Calculated properties

GGA-PBE run on Ni₃Th₃Sb₄ [I-43d, #220] finished: calculated minimum direct energy gap = 0.88 eV
r²SCAN run on Cu₃B₂O₆ [P-62m, #189] finished: V/N = 15.8 Å3/atom [observed: Cu3B2O6 (P-1): volume = 10.25 Å³/atom (diffraction)]
r²SCAN+D4 run on Si₂N₂H₃Cl₁₃ [P1, #1] finished: formation energy = -0.76 eV per atom
r²SCAN+rVV10 run on GaAuZn₂Te₄ [P-42c, #112] finished: V/N = 28.9 Å3/atom
GGA-PBE run on FeCoO₃ [R-3, #148] finished: maximum magnetic moment on an individual atom = 3.37 μB, magnetization = 0.00 T, min(E_non-FM) − EFM = -29 meV per magnetic atom
PBEsol+DMFT on the frontier bands at 600 K, paramagnetic run on VMgO₃ [Cmcm, #63], kelvin: 600 finished: calculated electronic gap of the paramagnetic phase from dynamical mean-field theory applied to the frontier bands = 3.9 eV, long-lived local moment along one axis from paramagnetic DMFT on the frontier bands = 1 μB, instantaneous on-site magnetic moment along a single axis from dynamical mean-field theory applied to the frontier bands = 1 μB
r²SCAN+rVV10 run on V₂CdO₅Cl₂ [C2/m, #12] finished: calculated minimum direct energy gap = 0.90 eV
HSE run on Sr2ScOsO6 [C2/m] finished: V/N = 12.7 Å3/atom
HSE run on KBO₂ [Cmc2₁, #36] finished: calculated Eg = 5.99 eV
r²SCAN+rVV10 run on Cd2Mn3S5 [R3m] finished: total magnetic moment per atom = 0.00 Bohr magnetons per atom
r²SCAN run on MgLiK₂H₆ [Fm-3m, #225] finished: V/N = 12.8 Å3/atom
r²SCAN+rVV10 run on Tl₄KO₂I [P2₁/m, #11] finished: total magnetic moment per atom = 0.00 Bohr magnetons per atom
r²SCAN run on RhMn₃Lu₂ [Cmcm, #63] finished: V/N = 17.9 Å3/atom
r²SCAN run on UAuBa₂O₆ [I4/m, #87] finished: formation energy = -2.63 eV per atom
GGA-PBE run on CuLiCl₂ [I-42d, #122] finished: crystallographic density Dx = 2.87 g/cm³, E_hull (compound itself excluded from the hull) = 22 meV per atom, E_coh = 3.14 eV per atom
r²SCAN run on Li3AsSe3 [R3c] finished: formation energy = -0.96 eV per atom
HSE run on α-Bi₂Mg₃ [P-3m1, #164] finished: calculated minimum direct energy gap = 0.38 eV
r²SCAN+U run on YCu3Co4O12 [Im-3] finished: crystallographic density Dx = 6.59 g/cm³, E_hull (compound itself excluded from the hull) = 12 meV per atom
r²SCAN+U run on Ga₄MnKCsO₉ [Cm, #8] finished: V/N = 13.1 Å3/atom
r²SCAN+rVV10 run on Al₂BiSbO₆ [P-1, #2] finished: formation energy = -2.37 eV per atom
HSE run on AgBF₅ [I-4, #82] finished: calculated minimum direct energy gap = 2.89 eV
r²SCAN run on Na₅LiO₆ [R3m, #160] finished: formation energy = -1.18 eV per atom
GGA-PBE run on PbPtF6 [R-3] finished: total magnetic moment per atom = 0.00 Bohr magnetons per atom
r²SCAN run on Eu₂O₂S [P-3m1, #164] finished: bulk modulus = 103 GPa